| compound | space group | case | functional | remark | electron work function [eV] | measured |
|---|---|---|---|---|---|---|
| La3GeS2 | P-3m1 | (11-20) slab, 6.4-Å-thick slab | DFT (PBEsol) | - | 3.00 | - |
| Ba2CuZn | R3m | (11-20) slab, 4.5-Å-thick slab | r2SCAN meta-GGA | - | 2.42 | - |
| Cu2SiTe3 | Fdd2 | (010) slab, 6.2-Å-thick slab | r2SCAN meta-GGA | - | 5.12 | - |
| WCo3Al2 | P4/mmm | (110) surface, 3.9 Å film | optPBE-vdW | doubtful | 4.80 | - |
| ZrWCoSi2 | I-4m2 | (100) slab, 7.5-Å-thick slab | rVV10 | doubtful | 4.82 | - |
| MnPt6Zn5 | Cmmm | (010) surface, 6.0 Å film | r2SCAN meta-GGA | not the ground state | 4.79 | - |
| CdI2-type TiTe2 | - | 2D form, 1-layer | r2SCAN+D3(BJ) | - | 4.92 | TiTe2 (1T-CdI2 type, P-3m1): work function 5.5 eV ((001) face, very-low-energy electron diffraction) |
| YPdAuAg | I-4m2 | (100) slab, 8.3-Å-thick slab | r2SCAN+SOC | - | 3.80 | - |